{"formula": "Ba2WO5", "sg": "Pnma, orthorhombic", "xc": "HSE06", "theoretical min. direct gap [eV]": 4.32, "experiment": "band gap = 3.9 eV (powder, UV-vis diffuse reflectance)"}